Calculated properties

PET-MAD-S 1.6 (machine-learned potential) predicts that indium gallium aluminum nitride (InGa₃Al₂N₆) (#156) (+2.4% biaxial strain in the (0001) plane) has a volume of 12.1 Å³ per atom.
DFT-PBE gives ScV₂N₂I (#187) a volume of 14.3 Å³ per atom.
Measurements on unstrained SiO2 (Fd-3m) find a volume of 15.04 Å³/atom (diffraction). BKS (force field) predicts that silica (SiO₂) (#227) (-1% biaxial strain in the (110) plane) has a volume of 16.8 Å³ per atom.
As measured, unstrained Fe (Im-3m) has a volume of 11.77 Å³/atom (300 K, diffraction). DFT-PBE gives iron (Fe) (#139) (+1.6% biaxial strain in the (001) plane) a volume of 11.0 Å³ per atom.
Experimentally, PdSe (P42/mbc) has a volume of 19.50 Å³/atom (153 K, diffraction). DFT-r2SCAN gives palladium(II) selenide (PdSe) (#84) a volume of 20.1 Å³ per atom.
DFT-PBEsol predicts that manganese indium carbide (Mn₃InC) (#221) (no spin) has a volume of 11.3 Å³ per atom.
PBE+U predicts that potassium iron chromium fluoride (KFeCrF₆) (#74) has a volume of 16.0 Å³ per atom.
PBE+D3(BJ) predicts that Nb2S3Se (P-6m2) (P3m1 order with 15% unlike pairs) has a volume of 19.3 Å³ per atom.